DFT results

DFT-PBEsol gives ordered W₀.₇₅Mo₀.₂₅Si₂ [#12] (-0.75% [100] uniaxial strain) a volume of 13.3 Å³ per atom.
DFT-PBE gives Al₂Cu₄Ni [#160] a volume of 12.7 Å³ per atom.
MACE-MPA-0 (machine-learned potential) predicts that Ni₅Fe₂ [#166] has a bulk modulus of 189 GPa.
GLLB-SC gives ZnSnO₂ [#36] (at 1 gigapascals) a theoretical band gap of 1.76 eV.
GFN1-xTB (tight binding) gives W₃NbS₇Se [#6] a lowest optical phonon at the zone centre (negative if imaginary) of 19.45 cm⁻¹.
DFT-PBEsol gives ordered Sn₀.₂₅Ge₀.₂₅Si₀.₅O₂ [#160] a theoretical smallest direct gap of 2.998 eV.
DFT-PBE gives a 2D sheet of TaCrSe₄ (uniaxial strain of +1.6% parallel to the shortest primitive vector) a work function of 5.03 eV.
Measurements on In2O3 (Ia-3) find a formation enthalpy of -925.8 kJ/mol (298 K, Kubaschewski thermochemical tables). DFT-PBE predicts that In2O3 [C2/m] has an energy of formation of -1.50 eV per atom.
PET-OMAD-S (machine-learned potential) predicts that ordered Sn₀.₅Ge₀.₂₅Si₀.₂₅ [#160] has a lowest optical phonon at the zone centre (negative if imaginary) of 36.33 cm⁻¹.
DFT-r2SCAN gives ordered SnS₁.₅Te₀.₅ [#5] (at 1 gigapascals) a longest distance from S to its first shell of neighbours of 2.422 Å and a change in volume of -7.345 %.
PET-MAD-S 1.6 (machine-learned potential) gives BeCd₄Te₅ [#160] an energy of formation of -0.51 eV per atom.
DFT-PBE gives Co₅Ru [#10] (+1% [010] uniaxial strain) a volume of 11.5 Å³ per atom.
DFT-PBE gives WZrO₄ [#7] a volume of 11.3 Å³ per atom.
SevenNet-0 (machine-learned potential) predicts that Zn₃SnO₄ [#156] has an energy of formation of -1.32 eV per atom.
DFT-PBE predicts that TaPb₂ScO₆ [#38] (ε_biax = +1.5% in the (100) plane) has a hole mass (harmonic mean over directions) of 0.646 m_e, an energy relative to the unstrained cell of 2.446 meV/atom and a mean in-plane stress, positive in tension of 1.984 GPa.
In experiments on unstrained TiSrO3 (Pm-3m), the volume is 11.91 Å³/atom (diffraction). PET-OMAD-S (machine-learned potential) predicts that cubic TiSrO₃ [#221] (ε_biax = -0.75% in the (111) plane) has a volume of 11.7 Å³ per atom.
LDA (VWN) gives ZrSSe [#156] a theoretical smallest direct gap of 1.118 eV.
SCAN predicts that AlScLa₂O₆ [#148] (remark: doubtful) has a hole mass (harmonic mean over directions) of 1.064 m_e.
MACE-MPA-0 (machine-learned potential) gives Ge₃C [#186] a volume of 16.9 Å³ per atom.
TPSS gives L12 PdAu3 [Pm-3m] (remark: doubtful) a density of states within about 0.2 eV of the Fermi level of 0.307 states/eV per atom.
rSCAN gives AlInO₃ [#12] an energy of formation of -2.50 eV per atom.
In experiments on unstrained Ir (Fm-3m), the volume is 14.15 Å³/atom (diffraction). DFT-PBEsol predicts that hcp Ir (ε_biax = +1% in the (0001) plane) has a volume of 14.3 Å³ per atom.
DFT (LDA) predicts that Ti3TaCo12 [R-3m] (-1.2% biaxial strain in the (0001) plane) has a strain normal to the (0001) plane of 0.635 %.
DFT-PBEsol gives orthorhombic perovskite NbKO₃ (starting from the Pm structure) (remark: doubtful) a mean distance to the nearest neighbour of 2.060 Å and a shortest distance from Nb to another atom of 1.864 Å.
MACE-MPA-0 (machine-learned potential) predicts that Ta₂WGe₂Si₄ [#5] has a bulk modulus of 236 GPa.
TPSS gives ordered Zr₀.₅Hf₀.₂₅Ti₀.₂₅O₂ [#1] a hole mass (harmonic mean over directions) of 2.866 m_e.
MACE-MPA-0 (machine-learned potential) predicts that InLiO₂ [#194] has an energy of formation of -1.75 eV per atom.
RPBE gives Zn₃Mg₃SSe₅ [#156] a mean electron mass of 0.18 electron masses.
DFT-PBEsol predicts that ordered Hf₀.₅Ti₀.₅SiO₄ [#47] has a hole mass (harmonic mean over directions) of 1.992 m_e.
DFT-PBE gives Ta3TiC4 [Pm-3m] an energy of formation of -0.76 eV per atom.
rVV10 predicts that MoHf₂SnS₈ [#156] has a theoretical band gap of 0.00 eV.
PBE+D3(BJ) gives Ti₃Se₂Te₄ [#156] (+3% [112̄0] uniaxial strain) a volume of 24.0 Å³ per atom.